At the r2SCAN level, an interstitial hydrogen atom in LiB6C (Cmce) shows a single-atom hydrogen binding energy in the host of -1.70 eV, a ΔV on adding one H atom of 7.6 Å^3 and a total magnetic moment of the cell with one extra H atom relative to the pristine cell of 1 μB.

At the r2SCAN+rVV10 level, Mg4AsTe2I (I-42m) shows a volume per atom of 32 Å³/atom.

At the PBEsol level, BaCuGeN (P4/nmm) shows a ΔEf of -0.4 eV/atom.

According to r2SCAN, a CuPd2Te2(001) slab (C2) has a WF of 4.8 eV.

At the r2SCAN level, Ga2N (Cm) shows a ΔEf of -0.3 eV/atom.

According to r2SCAN, Zr4Mn3Fe3Ni2 (P63/mmc) has an incompressibility of 118 GPa.

At the r2SCAN level, an ordered Hf0.5Zr0.5IrSb(112) slab (P-4m2) shows a surface energy γ of 1.8 J m-2.

At the r2SCAN level, WNi9Pt2 (Immm) shows a density ρ of 12.88 g/cm^3, a decomposition energy (negative if stable) of 43 meV/atom, an E_coh per atom of 5.15 eV/atom and a DOS at the Fermi level of 1.03 per eV per atom.

According to r2SCAN, Cs3Al3Sb4 (P21/c) has a magnetization M of 0.0 μ_B/atom.

According to G0W0 from r2SCAN, Ba2SiS4 (P21/m) has a smallest direct energy gap from single-shot GW with r²SCAN orbitals and eigenvalues of 4.93 eV and a r2SCAN-based G0W0 direct–fundamental gap difference of 0.03 eV.

At the the study of doping limits (r2SCAN+rVV10, against HSE06's band edges) level, stannite Ag2CdGeSe4 (I-42m) shows an E_CBM − E_pin for n-type doping of 0.15 eV, an E_pin(p-type) − E_VBM of 0.18 eV and a larger of the doping-limit offsets EC − E_lim(n) and E_lim(p) − EV of 0.18 eV.

In experiments on MgO (Fm-3m), the mean surface energy is 1.04 J/m² (powder, heat of solution). According to r2SCAN, a MgO(10-17) slab (P63/mmc) (remark: may be polar) has a surface energy γ of 2.2 J m-2.

According to r2SCAN+U, Ni4Al4O4(AsO3)(AsO4)3 (P1) has a ΔEf of -2.0 eV/atom.

According to HSE06, Na2Li2Ru7Ga2Al6 (I4/mmm) has a calculated band gap of 0.0 eV.

At the r2SCAN+U level, Sc7W3O20 (P21212) (remark: the magnetic order is undecided) shows a max. atomic moment of 0.46 μB, a saturation magnetization of 0.03 T and an energy gain of the FM state over the most stable alternative spin configuration of 0.0 meV per magnetic atom.

At the r2SCAN level, the (100) surface of KBa2Au4 (I-42d) shows a WF of 2.5 eV.

According to r2SCAN, ScHf6Pt7Ge7 (Imm2) has a density ρ of 12.24 g/cm^3, a decomposition energy (negative if stable) of 18 meV/atom, an E_coh per atom of 6.26 eV/atom and a DOS at the Fermi level of 0.26 per eV per atom.

At the r2SCAN+U level, CuRu2O6 (P-1) (remark: the magnetic order is undecided) shows a max. atomic moment of 1.29 μB, a saturation magnetization of 0.00 T and an energy gain of the FM state over the most stable alternative spin configuration of -186 meV per magnetic atom.

At the r2SCAN level, Sr2Al(PO4)(OH)4 (I-4) shows a volume per atom of 11 Å³/atom.

According to r2SCAN, LiLaNi (Pnma) has a magnetization M of 0.0 μ_B/atom.

At the r2SCAN level, Zr5CuHg4 (P4/n) shows a volume per atom of 21 Å³/atom.

According to r2SCAN, CaPbSb2O7 (Imma) has a calculated band gap of 0.0 eV.

At the r2SCAN+D4 level, a LaBiSe3(012) slab (P21/m) shows a surface energy γ of 0.4 J m-2.

According to r2SCAN, LaMgPdGe2 (I-4m2) has a ΔEf of -0.8 eV/atom.

In the lab, CuO (C2/c) shows a shear modulus of 47 GPa (polycrystal, measured elastic data extrapolated to full density) and a Young's modulus of 125 GPa (polycrystal, measured elastic data extrapolated to full density). According to r2SCAN, CuO (P42/mmc) has a modulus of rigidity (G) of 29 GPa and a modulus of elasticity of 83 GPa.

At the r2SCAN level, MgZr2Nb2Al5 (R-3m) shows a ΔEf of -0.4 eV/atom.

At the r2SCAN level, La2Zn2O2Te2Se (I-4m2) shows a ΔEf of -2.1 eV/atom.

At the r2SCAN+rVV10, without spin-orbit coupling, at 300 K level, Y3AgSiSe7 (R3) shows an electron effective mass for density of states calculations of 2.14 mₑ and a m*_DOS,h of 2.50 mₑ.

According to the study of a defect (r2SCAN+rVV10, along one configuration coordinate), an antimony substitutional on tellurium in ordered Mg0.5Cd0.5Te (I-42d) has an acceptor-related photoluminescence bandwidth (room temperature) of 0.30 eV and a defect Huang-Rhys factor S of 12.5.

At the r2SCAN level, ScZrCu2As3 (R3m) shows a volume per atom of 18 Å³/atom.

At the r2SCAN level, a MnNi5Ge3(10-12) slab (P63/mcm) shows a surface energy γ of 1.5 J m-2.

According to r2SCAN, BaPd2GeSi (Cc) has a ΔEf of -0.7 eV/atom.